DFT results

Within DFT (r2SCAN), Hf2Ru2SiGe3 (space group Amm2) is found to have an enthalpy of formation of -0.4 eV atom⁻¹.
MgPtSn (space group F-43m) was studied in hybrid DFT (HSE06), where its electronic density of states near the Fermi level (within about 0.2 eV) equals 0.366 states/eV per atom, its mean magnitude of the group velocity on the Fermi surface equals 11.37 10⁵ m/s, its G_VRH equals 34.52 GPa, its VRH Young's modulus equals 93.03 GPa, its c11 equals 145.9 GPa and its c12 equals 79.39 GPa.
Nb3ZnIn2 (space group P4/mmm) was studied in PET-MAD-S 1.6 (machine-learned potential), where its c11 equals 235.6 GPa, its c12 equals 47.58 GPa, its c13 equals 90.78 GPa, its c33 equals 192.0 GPa and its c44 equals 69.53 GPa.
α-trilithium nitride was studied in DFT (PBEsol), where its atomic volume equals 11 Å^3/atom. Experiment gives it a volume of 11.36 Å³/atom (diffraction).
BaSr3Ce2O6 (space group C2, monoclinic) was studied in PBEsol+SOC, where its magnetization M equals 0.2 μB/atom.
BaAuSn (space group Pmmm) was studied in DFT (PBEsol), where its ρ_calc equals 8.227 g cm⁻³, its average distance from each atom to its closest neighbor equals 3.020 Å, its lattice constant a equals 4.632 Å, its cell length b equals 4.712 Å, its lattice parameter c equals 8.377 Å and its minimum Au–neighbor distance d_min equals 2.736 Å.
Al5Te6 (space group C2/m, monoclinic) was studied in DFT (r2SCAN), where its calculated band gap equals 0.0 eV.
Within SevenNet-l3i5+D3(BJ) (machine-learned potential), SbIn3Se6 (space group P2_1/m, monoclinic) is found to have an atomic volume of 26 Å^3/atom.
HgIn4Sb4Se (space group R3m, rhombohedral) (+1.6% uniaxial strain along [11-20]) was studied in DFT (r2SCAN), where its lattice constant a equals 4.608 Å, its lattice parameter c equals 55.67 Å, its ρ_calc equals 5.901 g cm⁻³, its average distance from each atom to its closest neighbor equals 2.770 Å, its shortest bond length from Se to its first coordination sphere equals 2.617 Å and its maximum distance from Se to its first-shell neighbors equals 2.844 Å.
Within GAM, MgHf2B6 (space group P6/mmm, hexagonal) is found to have an electronic density of states near the Fermi level (within about 0.2 eV) of 0.149 states/eV per atom.
Within DFT (PBEsol), LiCa2AgCl6 (space group R3, rhombohedral) (+2% biaxial strain in the (0001) plane) (remark: doubtful) is found to have a hole eff. mass (directional harmonic avg.) of 3.278 m_0.
C26H12F2N2O4 (space group P2_1/c, monoclinic) (at 1 GPa) was studied in rVV10, where its calculated band gap equals 1.4 eV.